Calculated properties

Calculations on ordered Sn0.5Ge0.5 in P6_3mc with r2SCAN meta-GGA yield a DOS within ~0.4 eV of EF of 0.046 states/eV per atom.
Calculations on the (110) Al2CuRu surface in Cmme (8.7 Å film) with DFT-LDA (remark: doubtful: it includes the strain energy of another functional's geometry) yield a specific surface energy of 1.96 J/m2.
Calculations on the (11-20) AlGaIn3Sb5 surface in R3m (6.8 Å film) with GGA-PBE (remark: doubtful: it includes the strain energy of another functional's geometry) yield a specific surface energy of 0.40 J/m2.
Calculations on a sheet of Zr2SSe3 in Cm (2 layers) with revTPSS yield a theoretical E_gap of 0.58 eV.
When Sb (R-3m) is measured, the volume is 30.20 Å³/atom (diffraction). With PET-MAD-S 1.6 (machine-learned potential), we obtain for rhombohedral Sb in R-3m a volume of 31.7 Å³ per atom.
Calculations on the (100) Cd2MgSe3 surface in I-4m2 (10.7 Å film) with GGA-PBEsol yield a specific surface energy of 0.40 J/m2.
Calculations on the (110) Se2Si surface in I-42d (10.0 Å film) with PBE+D3 yield a VBM depth below vacuum of 6.01 eV.
With GGA-PBE, we obtain for Ga substituting for Si (site 2 of 3) in PbSiC2 in P3m1 (1 in 9) (remark: doubtful) a net μ_spin per cell of 0.000 μ_B and a largest local magnetic moment (spin contribution) of 0.000 μ_B.
Calculations on CuS4Ti2 in I4_1/amd with GGA-PBEsol (remark: doubtful) yield a DOS within ~0.4 eV of EF of 0.458 states/eV per atom.
Measurements on Al3Ni (Pnma) find a band gap of 0 eV (metallic, no gap). With GGA-PBEsol, we obtain for Al3Ni in Pm-3m a theoretical E_gap of 0.00 eV.
With mBJ, we obtain for Al2TaNbO8 in Cmmm a me* of 1.22 m₀.
Calculations on a neutral germanium vacancy (site 1 of 2) in Ge2HfO8Zr in I-4 (24-atom cell, from the pure elements) with GGA-PBE yield a ΔEf of 10.46 eV.
With GGA-PBE, we obtain for a silicon-on-phosphorus substitution in a sheet of IPZn2 (1 in 9) an a of 4.089 Å, an out-of-plane distance between the outermost atoms of 4.178 Å, an average distance from the dopant site to its 4 nearest neighbors of 2.388 Å and a relative variation of the area per atom of -0.117 %.
With GGA-PBEsol, we obtain for the (100) Ca2GePd2 surface in Fdd2 (4.9 Å film) a DOS within ~0.2 eV of EF of 0.848 states/eV per atom.
Calculations on CaMgGe in F-43m with r2SCAN meta-GGA yield an E_f of -0.58 eV/atom.
Experiment gives the (111) surface of F2Sr (Fm-3m) a surface energy of 0.43 J/m² (single crystal, (111) face, cleavage). Calculations on the (111) cubic F2Sr surface in Fm-3m (16.6 Å film) with PET-MAD-S 1.6+D3(BJ) (machine-learned potential) yield a specific surface energy of 0.55 J/m2.